HSE06 hybrid DFT predicts that NaPdF3 [Pnma] has a theoretical smallest direct gap of 3.11 eV.

As measured, Cd0.5Zn0.5S0.5Se0.5 (wurtzite, P63mc) has a band gap of 2.43 eV (film, 300 K, optical transmission). HSE06 hybrid DFT gives CdZnSeS [R3m] a theoretical smallest direct gap of 1.63 eV and a theoretical SOC-corrected band gap of 1.50 eV.